Hf-Zr-Ag compound HfZr2Ag (space group Cmmm, no. 65)
functional: WC
average DOS within approximately ±0.4 eV of the Fermi level: 0.875 states/eV per atom

RuIr3 (space group Pm-3m)
functional: LDA
average DOS within approximately ±0.4 eV of the Fermi level: 0.907 states/eV per atom

Mg2Ru2O8ClF (space group Cm, no. 8)
functional: r²SCAN
average DOS within approximately ±0.4 eV of the Fermi level: 0.368 states/eV per atom
electron spin polarization in an energy window around E_F: 86.68 %
maximum zone-centre phonon frequency ω_max of the modelled cell: 938.2 cm⁻¹
largest atomic spin magnetic moment: 0.450 Bohr magnetons

Mo-W-Ru-Ni compound Mo2WRu3Ni6 (space group C2/m, no. 12), ε_biax = -3.6% in the (001) plane, all other strains zero
functional: rev-vdW-DF2
average DOS within approximately ±0.4 eV of the Fermi level: 0.810 states/eV per atom

VRu3O8 (vanadium ruthenium oxide) (space group Immm, no. 71)
functional: HSE06
average DOS within approximately ±0.4 eV of the Fermi level: 0.235 states/eV per atom

MgHf2In (space group C2/m)
functional: LDA
average DOS within approximately ±0.4 eV of the Fermi level: 0.844 states/eV per atom

GdSnO (gadolinium tin oxide) (space group C2/m, no. 12)
functional: TM
average DOS within approximately ±0.4 eV of the Fermi level: 0.670 states/eV per atom
largest atomic spin magnetic moment: 6.709 Bohr magnetons

C5Ge4Si3 (space group P3m1)
functional: r²SCAN
average DOS within approximately ±0.4 eV of the Fermi level: 0.144 states/eV per atom

Ni-Cu-Zn-Al compound NiCuZnAl (space group Cmm2, no. 35)
functional: AM05
average DOS within approximately ±0.4 eV of the Fermi level: 0.359 states/eV per atom

Ba3Pd3Zn3GaSi2 (space group Cm)
functional: HSE06
average DOS within approximately ±0.4 eV of the Fermi level: 0.408 states/eV per atom

Sc3Hf2AlRh6 (space group Immm)
functional: r²SCAN
average DOS within approximately ±0.4 eV of the Fermi level: 0.552 states/eV per atom

Hf-Pt-Ni compound HfPt2Ni (space group P4/mmm, no. 123)
functional: SG4
average DOS within approximately ±0.4 eV of the Fermi level: 0.261 states/eV per atom

face-centered cubic zirconium
functional: PBEsol+SOC
average DOS within approximately ±0.4 eV of the Fermi level: 1.419 states/eV per atom

W2Nb2GeSi7 (space group P4mm, no. 99)
functional: LDA
average DOS within approximately ±0.4 eV of the Fermi level: 0.251 states/eV per atom

CrV2ScN (space group P4/mmm)
functional: LDA
average DOS within approximately ±0.4 eV of the Fermi level: 1.056 states/eV per atom

Sc2HfZrTi4Sb4 (space group Amm2, no. 38)
functional: rev-vdW-DF2
average DOS within approximately ±0.4 eV of the Fermi level: 0.867 states/eV per atom

Ta-V-Pt compound TaVPt2 (space group P4/mmm, no. 123)
functional: TM
average DOS within approximately ±0.4 eV of the Fermi level: 0.727 states/eV per atom
mixing enthalpy with respect to P4/mmm VPt and P4/mmm TaPt: -10.33 meV atom⁻¹

Nb2TaV3 (space group R-3m)
functional: r²SCAN
average DOS within approximately ±0.4 eV of the Fermi level: 1.231 states/eV per atom
maximum zone-centre phonon frequency ω_max of the modelled cell: 341.4 cm⁻¹
mixing enthalpy with respect to Fd-3m NbV2 and Fd-3m NbTa2: 10.00 meV atom⁻¹

Fe2CoGe (iron cobalt germanide) (space group P4/mmm, no. 123)
functional: PBEsol+SOC
average DOS within approximately ±0.4 eV of the Fermi level: 0.985 states/eV per atom
largest atomic spin magnetic moment: 2.211 Bohr magnetons
largest orbital moment magnitude on any atom: 0.052 Bohr magnetons

ruthenium dioxide (RuO2) (space group P4_2/mnm, no. 136)
functional: PBEsol
average DOS within approximately ±0.4 eV of the Fermi level: 0.682 states/eV per atom
free-carrier plasma energy averaged over all directions: 3.650 eV
ħω_p,ab: 3.649 eV
intraband plasma energy for polarisation parallel to the c axis: 3.652 eV
(ρλ)_avg over directions: 11.65 10⁻¹⁶ Ω m²
basal-plane ρλ: 11.91 10⁻¹⁶ Ω m²
experiment: plasma energy 5.22 eV (Drude term of Drude-Lorentz fit, bulk), plasma energy 3.16 eV (in the basal plane, reflectivity)

Sr-Mg compound SrMg (space group Pmma, no. 51)
functional: HSE06
average DOS within approximately ±0.4 eV of the Fermi level: 0.767 states/eV per atom
maximum zone-centre phonon frequency ω_max of the modelled cell: 165.4 cm⁻¹

TiMo3Si2C6 (space group P3m1)
functional: LDA
average DOS within approximately ±0.4 eV of the Fermi level: 0.446 states/eV per atom

Ti2WMoS2Se6 (space group Pmm2, no. 25), biaxially strained by +1% in the (010) plane
functional: r²SCAN
average DOS within approximately ±0.4 eV of the Fermi level: 0.491 states/eV per atom

Mg-Cd-Pt-In compound MgCdPt2In2 (space group P-4m2, no. 115)
functional: r²SCAN
average DOS within approximately ±0.4 eV of the Fermi level: 0.408 states/eV per atom
maximum zone-centre phonon frequency ω_max of the modelled cell: 237.1 cm⁻¹
mixing enthalpy with respect to F-43m MgPtIn and F-43m CdPtIn: -3.211 meV atom⁻¹

Ta-Ir compound TaIr5 (space group P2/m, no. 10)
functional: r2SCAN+rVV10
average DOS within approximately ±0.4 eV of the Fermi level: 0.631 states/eV per atom

SnGe2Sb2Te6 (space group R3m), at 6 GPa
functional: LDA
average DOS within approximately ±0.4 eV of the Fermi level: 0.294 states/eV per atom

Bi3GaO (bismuth gallium oxide) (space group Pm-3m, no. 221)
functional: r²SCAN
average DOS within approximately ±0.4 eV of the Fermi level: 0.696 states/eV per atom
maximum zone-centre phonon frequency ω_max of the modelled cell: 229.4 cm⁻¹

Mg4NbO5 (space group I4/m)
functional: PBEsol
average DOS within approximately ±0.4 eV of the Fermi level: 0.415 states/eV per atom

platinum monogermanide (PtGe) (space group Imm2, no. 44), using the SnGe cell parameters
functional: SCAN+rVV10
average DOS within approximately ±0.4 eV of the Fermi level: 0.518 states/eV per atom

Ca2HfZrSbP3 (space group Pm, no. 6)
functional: rev-vdW-DF2
average DOS within approximately ±0.4 eV of the Fermi level: 0.199 states/eV per atom
mixing enthalpy with respect to P2/m Ca2HfZrSb4 and P2/m Ca2HfZrP4: 46.83 meV atom⁻¹

K3MgCoBiO6 (space group C2, no. 5)
functional: AM05
average DOS within approximately ±0.4 eV of the Fermi level: 0.313 states/eV per atom
electron spin polarization in an energy window around E_F: -95.73 %
largest atomic spin magnetic moment: 2.582 Bohr magnetons

Hf3SeS2 (space group Cmcm, no. 63)
functional: HSE06
average DOS within approximately ±0.4 eV of the Fermi level: 0.236 states/eV per atom
maximum zone-centre phonon frequency ω_max of the modelled cell: 330.4 cm⁻¹
mixing enthalpy with respect to P63/mmc HfSe and P63/mmc HfS: 18.98 meV atom⁻¹